InBa₂O₄ (No. 139) was studied in SevenNet-l3i5 (machine-learned potential) (remark: without LO-TO splitting), where its highest zone-center phonon frequency equals 530 cm-1. As measured, TiNi (Pm-3m) has a formation enthalpy of -62.19 kJ/mol (solution calorimetry in liquid Al). Within r²SCAN, CsCl-type TiNi is found to have a formation energy of -0.33 eV/atom. Pd₃FeMn₄ (No. 47) was studied in SevenNet-l3i5 (machine-learned potential), where its formation energy equals -0.13 eV/atom. Pb₂PdLa (No. 63) was studied in r²SCAN, where its density equals 9.975 g/cm³, its mean distance to the nearest neighbour equals 2.890 Å, its lattice constant a equals 4.592 Å, its lattice constant b equals 19.75 Å, its lattice constant c equals 4.844 Å and its mean distance from the Pb site to its first shell of neighbours equals 2.805 Å. Within LAK, Zr4NiIn (P4/mcc) (at 6 GPa) is found to have a volume of 20.8 Å³/atom. CoSn (C2/m) was studied in AM05, where its density of states within about 0.2 eV of the Fermi level equals 0.796 states/eV per atom. YMn2C2 (I4/mmm) (spins alternating (110) planes) was studied in TASK, where its net magnetic moment equals 0.00 μB/atom. As measured, InS (Pnnm) has a = 4.443, b = 10.642, c = 3.94 Å (diffraction, on the paper's own axes). As measured, unstrained InS (Pnnm) has a density of 5.18 g/cm³. InS (No. 58) (uniaxial [001] strain of +0.5%) was studied in HSE06, where its lattice constant a equals 4.876 Å, its lattice constant b equals 10.55 Å, its lattice constant c equals 3.974 Å, its density equals 4.771 g/cm³, its mean distance to the nearest neighbour equals 2.515 Å and its shortest distance from In to its first shell of neighbours equals 2.515 Å. AlAg₂MgBa (No. 119) was studied in MACE-MPA-0 (machine-learned potential), where its formation energy equals -0.22 eV/atom. Within HSE06, AlGaIn₂N₄ (No. 44) (biaxial ε_∥ = +2%, (001) plane) is found to have a lattice constant a of 3.475 Å, a lattice constant b of 9.425 Å, a lattice constant c of 6.563 Å, a density of 5.909 g/cm³, a mean distance to the nearest neighbour of 1.975 Å and a shortest distance from Al to its first shell of neighbours of 1.939 Å. PdAl2 (Fm-3m) was studied in MS-B86bl, where its density of states within about 0.2 eV of the Fermi level equals 0.380 states/eV per atom and its mean Fermi velocity equals 10.78 10⁵ m/s. Cu₂UP₂O₁₀ (No. 12) was studied in r²SCAN, where its shear modulus (Hill average) equals 35.25 GPa, its Young's modulus (Hill average) equals 93.11 GPa, its largest spin moment on one atom equals 0.715 μB, its Poisson's ratio (Hill average) equals 0.321 and its longitudinal speed of sound in a polycrystal equals 5.182 km/s. Al₂InLuO₆ (No. 123) was studied in r²SCAN, where its density equals 7.463 g/cm³, its mean distance to the nearest neighbour equals 1.979 Å, its lattice constant a equals 5.171 Å, its lattice constant c equals 3.659 Å and its mean distance from the In site to its 12 nearest neighbours equals 2.590 Å. VGe₂ (No. 62) was studied in r²SCAN, where its bulk modulus equals 138 GPa. Within rSCAN, PbIr₃Ca₂ (No. 166) (remark: doubtful: it includes the strain energy of another functional's geometry) is found to have a formation energy of -0.33 eV/atom. Within evGW@r²SCAN, AlAgMg₂Te₄ (No. 121) (-1.5% (100) biaxial strain, out-of-plane dimension fixed) is found to have a calculated smallest direct gap of 3.403 eV. Cs2NaScCl6 (P4/mmm) (P4/mmm order with 67% unlike pairs) was studied in PBEsol, where its volume equals 28.5 Å³/atom. Cu3Au-type Ni₃Pt (spin polarization neglected) was studied in vdW-DF-cx, where its density of states within about 0.4 eV of the Fermi level equals 2.042 states/eV per atom. Ti₂TaBa₃O₉ (No. 164) was studied in MACE-MPA-0 (machine-learned potential), where its bulk modulus equals 156 GPa. Within optPBE-vdW, Ir₂CoGe₄ (No. 12) is found to have a density of states within about 0.2 eV of the Fermi level of 0.396 states/eV per atom, a spin polarisation near the Fermi level of -11.06 % and a largest spin moment on one atom of 0.432 μB. Co2MnAl4 (I4mm) was studied in r²SCAN (remark: not the ground state; doubtful), where its density of states within about 0.2 eV of the Fermi level equals 0.611 states/eV per atom, its shear modulus (Hill average) equals 76.60 GPa, its Young's modulus (Hill average) equals 196.3 GPa, its Poisson's ratio (Hill average) equals 0.281, its longitudinal speed of sound in a polycrystal equals 6.904 km/s and its transverse speed of sound in a polycrystal equals 3.808 km/s. Within PBEsol, Cs2NaNF6 (Fm-3m) (at 9 GPa) is found to have a mean electron effective mass of 1.43 m_e. Within PET-OMat-S (machine-learned potential), WYO₄ (No. 88) is found to have a volume of 12.7 Å³/atom. Within HSE06, BiAl₂IrO₈ (No. 65) (using the IrIn₂BiO₈ cell parameters) is found to have a calculated band gap of 1.11 eV. TiMo₂S₆ (No. 162) was studied in r²SCAN+rVV10, where its density of states within about 0.2 eV of the Fermi level equals 0.472 states/eV per atom. Within vdW-DF3-opt1, TaMo₂TiS₈ (No. 187) is found to have a volume of 18.3 Å³/atom. SnIn₂I₆ (No. 146) was studied in HSE06+D3, where its calculated smallest direct gap equals 2.324 eV. Within HSE06, Zr₂HfC₂ (No. 156) is found to have a density of states within about 0.2 eV of the Fermi level of 0.173 states/eV per atom. Within PBEsol, TcAg₂FCl₅ (No. 107) (using the K₂TcFCl₅ cell parameters) is found to have a density of states within about 0.2 eV of the Fermi level of 1.045 states/eV per atom. CsRbAg2SSe (Amm2) was studied in r²SCAN (remark: doubtful), where its hole mass (harmonic mean over directions) equals 1.372 m_e. MgLa₂BaS₅ (No. 140) (uniaxial [110] strain of +1%) was studied in PET-OMAD-S (machine-learned potential), where its energy relative to the unstrained cell equals 0.373 meV/atom and its uniaxial stress, positive in tension equals 0.528 GPa. Within HSE06, CoIr₂W (No. 38) (remark: doubtful) is found to have a volume of 13.8 Å³/atom.